Simulation summary

When CdZnSnO$_4$ (cadmium zinc tin oxide) (Imma) is calculated with HSE, the calculated largest energy gap near the Fermi level is 2.127 eV and the calculated E$_{gap}$ (HOMO-LUMO) is 2.127 eV. As measured, Mg0.5Zn0.5O (alloy, P63mc) has a band gap of 4.5 eV (film). When ordered Mg$_{0.5}$Zn$_{0.5}$O (Ama2) is calculated with LDA, the calculated largest energy gap near the Fermi level is 1.649 eV and the calculated E$_{gap}$ (HOMO-LUMO) is 1.649 eV. When the (10$\bar{1}$0) surface of Rb$_2$SnF$_6$ (rubidium tin fluoride) (P$\bar{3}$m1) (slab thickness = 10.7 Å) is calculated with SevenNet-l3i5 (machine-learned potential), the surface energy per unit area is 0.2 J m-2. We ran GGA-PBE on the (10$\bar{1}$0) surface of Li-Mg compound LiMg$_2$ (P$\bar{3}$m1) (slab thickness = 8.2 Å) and found that its D(E) averaged from about 0.2 eV below to about 0.2 eV above E$_F$ is 0.406 states/eV per atom. We ran r²SCAN+rVV10 on the (100) surface of AgCoGaO$_3$ (silver cobalt gallium oxide) (Pmn2$_1$) (slab thickness = 8.0 Å) and found that its magnetic moment is 0.5 μB per atom. When YScAl$_2$O$_6$ (yttrium scandium aluminum oxide) (R32) is calculated with GGA-PBE, the direction-averaged hole mass m$_h$ (harmonic mean) is 0.940 m₀ and the frequency of the highest optical mode at Γ in the computed cell is 741.1 cm^-1. We ran vdW-DF-cx on the point defect Sb$_\text{Ge}$ in Sn$_2$GeSiO$_8$ (Cmmm) (1/4 substitution) (remark: doubtful: it includes the strain energy of another functional's geometry) and found that its substitution energy is 1.7 eV. When the (001) surface of tetragonal ZnF$_2$ (slab thickness = 4.7 Å) is calculated with r²SCAN, the mean NN distance is 1.882 Å, the z$_{max}$ − z$_{min}$ of the slab's atomic positions is 3.161 Å and the shortest nearest-neighbor distance is 1.859 Å. We ran PW91 on the (001) surface of FeSb$_2$ (iron antimonide) (Pnnm) (slab thickness = 6.2 Å) (remark: doubtful: it includes the strain energy of another functional's geometry) and found that its surface energy per unit area is 1.1 J m-2. When the (100) surface of NbMoSi$_4$ (niobium molybdenum silicide) (Cmmm) (slab thickness = 9.2 Å) is calculated with GGA-PBE, the mean NN distance is 2.595 Å, the z$_{max}$ − z$_{min}$ of the slab's atomic positions is 7.028 Å and the shortest nearest-neighbor distance is 2.539 Å. We ran GGA-PBEsol on the point defect Y$_\text{Hf}$ (next to 2 N and 4 O) in Hf$_3$N$_2$O$_3$ (Cmcm) (1/12 substitution) and found that its cell parameter a is 4.020 Å, its lattice parameter b is 10.53 Å, its lattice parameter c is 10.61 Å, its average distance from the dopant site to its 6 nearest neighbors is 2.242 Å and its relative variation of the volume per atom is 1.570 %. When ordered Ta$_{0.25}$Nb$_{0.75}$P (C2) is calculated with HSE, the calculated E$_g$ is 0.0 eV. In the lab, bulk InSe (P63/mmc) shows a band gap of 1.28 eV. We ran r²SCANh+D4 on an atomically thin sheet of beta-InSe (P6$_3$/mmc) (1-layer) and found that its calculated minimum vertical band gap is 2.681 eV. We ran HSE on an atomically thin sheet of SnPtS$_4$ (tin platinum sulfide) (P2/m) (layer count 2) and found that its E$_{vac}$ − E$_{VBM}$ is 6.7 eV. When WNbO$_4$ (tungsten niobium oxide) (Cmmm) is calculated with GGA-PBEsol, the D(E) averaged from about 0.2 eV below to about 0.2 eV above E$_F$ is 0.499 states/eV per atom. We ran GGA-PBEsol on a thin (100)-oriented layer of SnSb (tin antimonide) (approximately 15 Å thick, with Ge on the outermost Sn sites) and found that its work function Φ is 4.5 eV. We ran r²SCAN on the neutral point defect V$_\text{Sb}$ (next to 1 Ga and 3 In) in InGaPSb (R3m) (32-atom cell, chemical potentials of the pure elements) (remark: doubtful) and found that its formation energy E$_f$ is 1.6 eV. We ran r²SCAN+rVV10 on the neutral point defect C$_\text{i}$ in Li-Rh-Pt-Ga compound Li$_2$RhPtGa$_4$ (R$\bar{3}$m) (32-atom cell, chemical potentials of the pure elements) (remark: doubtful) and found that its formation energy E$_f$ is 3.2 eV. We ran r²SCAN+D3(BJ) on a sheet of Janus SnSSe (P3m1) (3 layers) (remark: doubtful) and found that its CBM depth below vacuum is 5.7 eV. When InN (P63mc) is measured, the electron affinity is 5.8 eV (approximate). We ran PBE+D3 on the (10$\bar{1}$0) surface of InN (indium nitride) (slab thickness = 6.1 Å) and found that its CBM depth below vacuum is 4.4 eV. We ran GGA-PBEsol on the (110) surface of vacancy-ordered double perovskite Cs$_2$SnCl$_6$ (Fm$\bar{3}$m) (slab thickness = 14.6 Å) and found that its CBM depth below vacuum is 4.5 eV. When the neutral point defect Li$_\text{i}$ in marcasite FeTe$_2$ (Pnnm) (24-atom supercell) is calculated with r²SCAN, the D(E) averaged from about 0.4 eV below to about 0.4 eV above E$_F$ is 0.566 states/eV per atom. When a neutral Te vacancy (next to 1 Bi and 2 Sb) in BiSb3Se3Te3 (Pm) (40-atom cell) is calculated with rev-vdW-DF2, the calculated largest energy gap near the Fermi level is 0.299 eV and the calculated E$_{gap}$ (HOMO-LUMO) is 0.299 eV. When the (10$\bar{1}$0) surface of CsCaBr$_3$ (cesium calcium bromide) (P6$_3$/mmc) (slab thickness = 13.4 Å) is calculated with LDA, the CBM depth below vacuum is 2.2 eV. We ran LDA on the (11$\bar{2}$0) surface of GaAlNP (P3m1) (slab thickness = 5.2 Å) and found that its calculated minimum vertical band gap is 1.243 eV. When the (110) surface of ordered Ga$_{0.5}$Al$_{0.5}$P (Pmc2$_1$) (slab thickness = 10.0 Å) is calculated with PET-OMat-S (machine-learned potential), the surface energy per unit area is 0.7 J m-2. When GeSb2Se2Te2 (R3m) is calculated with r²SCAN+rVV10, the mean atomic volume is 29 A^3/atom. As measured, bulk Y2O3 (Ia-3) has a band gap of 5.6 eV (approximate). We ran r²SCAN on the (0001) surface of Y$_2$O$_3$ (yttrium oxide) (R$\bar{3}$c) (slab thickness = 15.2 Å) and found that its calculated E$_g$ is 2.9 eV. We ran r²SCAN on the (010) surface of Hf2TiMoC4 (C2/m) (4.7 Å film) and found that its work function Φ is 3.8 eV. We ran r²SCAN on CuPt-ordered Ga2PAs (R3m) and found that its mean atomic volume is 21 A^3/atom. Measurements on bulk SiO2 (phase not stated) find a band gap of 9.0 eV (indirect). When the (110) surface of orthorhombic tridymite (SiO$_2$) (C222$_1$) (slab thickness = 13.1 Å) is calculated with HSE06@PBE, the calculated E$_g$ is 3.7 eV. We ran GFN1-xTB (tight binding) on AlGa$_3$As$_3$Sb (Pmm2) and found that its speed of sound (longitudinal, polycrystalline) is 4.379 km/s, its transverse sound velocity v$_t$ of the polycrystalline aggregate is 2.329 km/s and its Debye temperature derived from elastic moduli is 266.5 K.